First-principles data

compound & symmetry & theory & remark & result & expt. \\
\hline
CaZn2Ga2 & Fmmm & r²SCAN & - & average volume per atom 18.7 Å³/atom & - \\
Y$_{3}$NiAl$_{5}$ intermetallic & P$\bar{6}$2m, No. 189 & HSE & - & calculated electronic band gap 0.00 eV & - \\
SnCuGe & F-43m & PET-OMAD-S (machine-learned potential) & - & bulk modulus 77 GPa & - \\
CaF2-type PtAl$_{2}$ & - & OFR2 & - & average volume per atom 17.0 Å³/atom & volume = 17.20 Å³/atom (diffraction) \\
V$_{2}$Cu intermetallic & Fmmm, No. 69 & DFT-LDA & - & N(E) within ~0.2 eV of E$_{F}$ 0.811 states/eV per atom; Fermi-surface average of v$_{F}$ 3.371 10⁵ m/s & - \\
δ-TaNO & - & PET-OMAD-S (machine-learned potential) & - & Tr(κ$_{L}$)/3 at 300 K 9.074 W/m-K; κ$_{lat}$ ⊥ c at 300 K 11.45 W/m-K; κ$_{ph}$ ∥ c at 300 K 4.325 W/m-K; mean κ$_{lat}$ of the monoisotopic crystal at T = 300 K 9.077 W/m-K & - \\
potassium thallium sulfide (KTlS$_{2}$) & P$\bar{6}$m2, No. 187 & GGA-PBEsol & - & lowest Γ-point phonon frequency excluding acoustic modes (imaginary reported as negative) 71.85 cm^-1; ⟨ε$_{∞}$⟩ 5.190; direction-averaged n(0) 2.278 & - \\
Sn$_{4}$ZrS$_{4}$Se$_{6}$ & P3m1, No. 156 & rVV10 & - & conduction-band effective mass 0.43 m_e & - \\
ScAg$_{2}$Ga$_{2}$ intermetallic & I4/mmm, No. 139 & GGA-PBEsol & doubtful: the cell is unstable against strain in DFT & second-order elastic constant C$_{11}$ 60.42 GPa; second-order elastic constant C$_{12}$ 140.2 GPa; second-order elastic constant C$_{13}$ 86.86 GPa; second-order elastic constant C$_{33}$ 136.9 GPa; second-order elastic constant C$_{44}$ 26.98 GPa & - \\
MgHfAg$_{4}$ intermetallic & Cmmm, No. 65 & r²SCAN & - & average volume per atom 18.0 Å³/atom & - \\
aluminum indium telluride (Al$_{3}$InTe$_{4}$) & I$\bar{4}$2m, No. 121 & DFT-LDA & - & average volume per atom 27.3 Å³/atom & - \\
Sc$_{3}$Au$_{2}$Rh intermetallic & P4/mmm, No. 123 & mBEEF & - & average volume per atom 18.4 Å³/atom & - \\